Simulation summary

ordered InSe₀.₅S₀.₅ (R3m, no. 160) (ε_biax = +0.75% in the (0001) plane) was studied in HSE06@PBE (remark: doubtful: the step to a band edge, which was taken from another method's bands, may not hold here), where its computed direct band gap equals 0.734 eV.

Within PBE, Ti₂CoCu (P4/mmm, no. 123) is found to have a density of states within about 0.2 eV of the Fermi energy of 1.327 states/eV per atom and an avg. Fermi velocity vF of 2.384 10⁵ m/s.

TaNbCN (Pm, no. 6) (+3% uniaxial deformation along [100]) was studied in r²SCAN, where its average volume per atom equals 13.7 Å3/atom.

ordered Hg₀.₅Zn₀.₅S₀.₈₇₅Se₀.₁₂₅ (P3m1, no. 156) (-4.5% uniaxial deformation along [0001]) was studied in PET-OMat-S (machine-learned potential) (remark: without LO-TO splitting), where its top zone-centre optical mode equals 326 cm^-1.

InBSb₂ (Cm, no. 8) was studied in MACE-MPA-0 (machine-learned potential), where its lowest zone-center optical phonon frequency (negative if imaginary) equals 47.05 cm^-1.

Experiment gives Si3N4 (amorphous) at ambient pressure a band gap of 5.0 eV (298 K). beta-Si₃N₄ (P6₃/m, no. 176) (at 4 GPa) was studied in HSE06@PBE, where its computed Eg equals 5.78 eV.

HfTi₂VO₈ (Pmmm, no. 47) (-2% uniaxial deformation along [001]) was studied in PBE, where its maximum distance from O to its first-shell neighbors equals 2.055 Å and its mean lateral strain ε_lat equals 0.274 %.

Within r²SCAN, AgHgBiS₃ (Cc, no. 9) is found to have a density of 7.091 g/cm³, an average nearest-neighbor distance ⟨dNN⟩ of 2.478 Å, a unit-cell parameter a of 7.172 Å, a lattice parameter b of 11.74 Å, a c-axis lattice parameter of 7.544 Å and an angle β between the conventional lattice vectors a and c of 115.2 °.

CdZnO2 (P-4m2) was studied in PBE, where its average volume per atom equals 14.5 Å3/atom.

Experimentally, unstrained BeO (P63mc) has a volume of 6.90 Å³/atom (diffraction). Within Tersoff (force field), α-BeO (ε_biax = +1.2% in the (0001) plane) is found to have an average volume per atom of 7.6 Å3/atom.

Within PET-OMat-S (machine-learned potential), CuAlAsCl (R3m, no. 160) (remark: without LO-TO splitting) is found to have a top zone-centre optical mode of 385 cm^-1.

Within PBE, Rb4CuPBr3 (P-6m2) is found to have a magnetic moment of 0.01 μ_B/atom.

Within SCAN, ZrTi3O8 (P2) is found to have a hole conductivity effective mass (directional harmonic mean) of 2.181 m₀.

Within PBE, In₂GaN₃ (Cm, no. 8) (+2.4% uniaxial deformation along [001]) is found to have a unit-cell parameter a of 12.67 Å, a lattice parameter b of 3.427 Å, a c-axis lattice parameter of 8.402 Å, a density of 6.441 g/cm³, an average nearest-neighbor distance ⟨dNN⟩ of 2.064 Å and a shortest bond length from Ga to its first coordination sphere of 1.972 Å.

Ge2ZrHfO6 (P4/mmm) (on the lattice of Ge2ZrTiO6) was studied in LDA, where its average nearest-neighbor distance ⟨dNN⟩ equals 2.131 Å and its ⟨d⟩ from the Hf site to its 6 NNs equals 1.971 Å.

Measurements on PbTiO3 (P4mm) find a volume of 12.68 Å³/atom (298 K, diffraction). PbTiO₃ (R3m, no. 160) was studied in BLYP, where its average volume per atom equals 13.6 Å3/atom.

Within LDA, K₂Te (Fm-3m, no. 225) (ε_biax = -0.5% in the (110) plane) is found to have an energy relative to the unstrained structure of 0.177 meV atom⁻¹ and a mean biaxial stress (tension positive) of -0.140 GPa.

ReCuZnAl (P4mm) (at 8 GPa) was studied in WC, where its density of states within about 0.2 eV of the Fermi energy equals 0.725 states/eV per atom and its avg. Fermi velocity vF equals 4.310 10⁵ m/s.

Within PET-MAD-S 1.6 (machine-learned potential), Rb₂Mg₂SbBi (P4mm, no. 99) (+2% uniaxial deformation along [001]) (remark: without LO-TO splitting) is found to have a top zone-centre optical mode of 252 cm^-1.

Within PBEsol, an isolated sheet of PtO₂ (under an in-plane biaxial strain of -1.6%) is found to have an average nearest-neighbor distance ⟨dNN⟩ of 2.019 Å, a vertical distance between the top and bottom atoms of 1.938 Å, a shortest bond length from Pt to its first coordination sphere of 2.019 Å and a maximum distance from Pt to its first-shell neighbors of 2.019 Å.

Within WC, ordered Hg₀.₂₅Mg₀.₇₅S₀.₇₅Se₀.₂₅ (P3m1, no. 156) is found to have a hole conductivity effective mass (directional harmonic mean) of 0.412 m₀.

Within PBE+U, Ruddlesden–Popper Sr3V2O7 (I4/mmm) is found to have a formation energy from the elements of -2.98 eV per atom.

ordered NbAs₀.₅P₀.₅ (Imm2, no. 44) (ε_biax = +2% in the (100) plane) was studied in PBEsol, where its computed Eg equals 0.00 eV.

LaTi₂SbO₆ (Cm, no. 8) (at 16 GPa) was studied in PBE, where its density of states within about 0.2 eV of the Fermi energy equals 0.142 states/eV per atom.

Within PBEsol, Mg3Zn4S3Se4 (Imm2) (-3% biaxial strain in the (001) plane) is found to have a maximum distance from Mg to its first-shell neighbors of 2.528 Å and a perpendicular strain ε⊥ along the (001) normal of 3.730 %.

Within AM05, SiMoN₂F₄ (Amm2, no. 38) (with the lattice vectors of GeMoN₂F₄) (remark: doubtful) is found to have a hole conductivity effective mass (directional harmonic mean) of 1.959 m₀.

Within PBEsol, TiWCP (P-6m2) (-0.5% uniaxial strain along [0001]) is found to have a density of states within about 0.2 eV of the Fermi energy of 0.416 states/eV per atom, an energy relative to the unstrained structure of 0.289 meV atom⁻¹ and an axial stress under uniaxial loading (tensile positive) of -1.337 GPa.

Within PET-OMAD-S (machine-learned potential), GeCSi₂O₈ (P3, no. 143) is found to have an average volume per atom of 13.7 Å3/atom.

Within PBE+D3(BJ), CdSn5O6 (Cm) is found to have a density of 6.393 g/cm³, an average nearest-neighbor distance ⟨dNN⟩ of 2.203 Å, a unit-cell parameter a of 10.32 Å, a lattice parameter b of 5.454 Å, a c-axis lattice parameter of 7.666 Å and an angle β between the conventional lattice vectors a and c of 105.2 °.

BaSn₂P₂ (I4/mmm, no. 139) was studied in PET-MAD-S 1.6 (machine-learned potential), where its lowest zone-center optical phonon frequency (negative if imaginary) equals 24.13 cm^-1.

YScGa₂O₆ (P-3m1, no. 164) (ε_biax = -1.5% in the (10-10) plane) was studied in PBEsol, where its hole conductivity effective mass (directional harmonic mean) equals 1.123 m₀, its energy relative to the unstrained structure equals 4.669 meV atom⁻¹ and its mean biaxial stress (tension positive) equals -4.128 GPa.

Within GFN1-xTB (tight binding), ordered Sn₀.₂Si₀.₈C (P3m1, no. 156) (sheared by +3.38% between the [1-100] and [11-20] axes) is found to have a hole conductivity effective mass (directional harmonic mean) of 1.139 m₀, an energy relative to the unstrained structure of 5.713 meV atom⁻¹ and a shear stress of 4.647 GPa.